Calculations on Cu2Pd3Ge [Cmmm] (under uniaxial strain of -3% in the [010] direction) with r2SCAN yield a V/N of 13.6 Å3/atom.
Calculations on VPd2Au [P4/mmm] with TM yield a V/N of 14.9 Å3/atom.
With mBEEF, we obtain for ZrTe2 [Fd-3m] a V/N of 33.1 Å3/atom.
Calculations on Lu3MgO [Pm-3m] with PBEsol yield a V/N of 20.1 Å3/atom.
Calculations on Ti2TaAl3 [P2/m] with optB88-vdW yield a V/N of 16.4 Å3/atom.
With HSE06, we obtain for BiCuS2 [I-42d] a V/N of 24.7 Å3/atom. As measured, BiCuS2 (Pnma) has a volume of 21.81 Å³/atom (diffraction).
With r2SCAN+D3(BJ), we obtain for ZrSSe [P63mc] a V/N of 24.4 Å3/atom.
With MACE-MPA-0 (machine-learned potential), we obtain for Zn4HgS2Se3 [R3m] a V/N of 23.6 Å3/atom.
With r2SCAN, we obtain for ZnHg3SeTe3 [Pmm2] a V/N of 32.2 Å3/atom.
With rVV10, we obtain for Hf2Se3Te [Cm] (P = 4 GPa) a V/N of 24.9 Å3/atom.
Calculations on AlCoIrZr [F-43m] with HSE06 yield a V/N of 15.2 Å3/atom.
With rVV10, we obtain for ZrHfS2Te2 [P-3m1] a V/N of 26.8 Å3/atom.